Simulation summary

| formula | symmetry | theory | result | experimental value |
|---|---|---|---|---|
| C40 TaSi2 | P6422 | PET-OMAD-S (machine-learned potential) | G_Hill 127.2 GPa; Young's modulus (Voigt–Reuss–Hill average) 308.5 GPa; c11 338.7 GPa; c12 71.07 GPa; c13 102.8 GPa; c33 391.0 GPa | shear modulus 151 GPa (295 K, resonant ultrasound spectroscopy), Young's modulus 337 GPa (293 K), C11 375.3 GPa (resonant ultrasound spectroscopy), C12 78.4 GPa (resonant ultrasound spectroscopy), C13 90.1 GPa (resonant ultrasound spectroscopy), C33 467.7 GPa (resonant ultrasound spectroscopy) |
| Co2P | Fm-3m | PET-OMat-S (machine-learned potential) | G_Hill 112.4 GPa; Young's modulus (Voigt–Reuss–Hill average) 288.0 GPa; c11 438.0 GPa; c12 110.4 GPa; c44 86.95 GPa; VRH Poisson's ratio 0.281 | - |
| wurtzite GaN | P63mc | DFT-LDA | G_Hill 113.3 GPa; Young's modulus (Voigt–Reuss–Hill average) 286.8 GPa; c11 367.2 GPa; c12 139.1 GPa; c13 101.3 GPa | shear modulus 121 GPa (wurtzite, single crystal, indentation), Young's modulus 308 GPa (single crystal), C11 374 GPa (wurtzite), C12 145 GPa (298 K), C13 106 GPa (wurtzite, single crystal, bulk) |
| Rb3K3Cu2O2 | P-4m2 | GGA-PBE | G_Hill 9.69 GPa; Young's modulus (Voigt–Reuss–Hill average) 24.04 GPa; c11 33.26 GPa; c12 6.51 GPa; c13 6.57 GPa | - |
| Cu | - | GFN1-xTB (tight binding) | G_Hill 18.25 GPa; Young's modulus (Voigt–Reuss–Hill average) 50.50 GPa; c11 86.93 GPa; c12 64.78 GPa; c44 25.52 GPa; VRH Poisson's ratio 0.383 | shear modulus 48.3 GPa (fcc), Young's modulus 120 GPa (hard drawn), C11 170 GPa (single crystal, 300 K, ultrasonic pulse-echo), C12 123 GPa (fcc, single crystal, 298 K), C44 75.42 GPa (295 K, reviewed average of published adiabatic measurements), Poisson's ratio 0.34 (polycrystal, 295 K) |
| ordered In0.5Al0.5N | P3m1 | PET-OMat-S (machine-learned potential) | G_Hill 73.46 GPa; Young's modulus (Voigt–Reuss–Hill average) 189.0 GPa; c11 247.5 GPa; c12 95.26 GPa; c13 88.08 GPa; c33 293.6 GPa | - |
| Sr2ZrNbO6 | P4/mmm | PET-OMat-S (machine-learned potential) | G_Hill 75.32 GPa; Young's modulus (Voigt–Reuss–Hill average) 195.3 GPa; c11 256.6 GPa; c12 141.7 GPa; c13 79.93 GPa; c33 321.8 GPa | - |
| WMoSi2C4 | P3m1 | PET-OMAD-S (machine-learned potential) | G_Hill 82.44 GPa; Young's modulus (Voigt–Reuss–Hill average) 220.6 GPa; c11 340.0 GPa; c12 144.3 GPa; c13 157.1 GPa; c33 466.6 GPa | - |